DFT results

Calculations on SrGaGeH (P3m1) with PET-OMAD-S (machine-learned potential) (remark: without LO-TO splitting) yield a highest phonon wavenumber at q = 0 (without LO–TO splitting) of 1120 cm⁻¹. With GW (G0W0@PBE), we obtain for wurtzite AlN (-1.5% biaxial strain in the (0001) plane) a calculated minimum direct energy gap of 5.996 eV. When unstrained AlN (wurtzite, P63mc) is measured, the band gap is 6.2 eV (300 K, direct). Calculations on zinc-blende ZnSe (F-43m) with PBE yield an effective mass of electrons of 0.09 mₑ. In the lab, it shows an electron mass of 0.14 m_e (zincblende). With WC, we obtain for cubic ZrN a V/N of 11.9 Å^3/atom. When ZrN (Fm-3m) is measured, the volume is 11.99 Å³/atom (diffraction).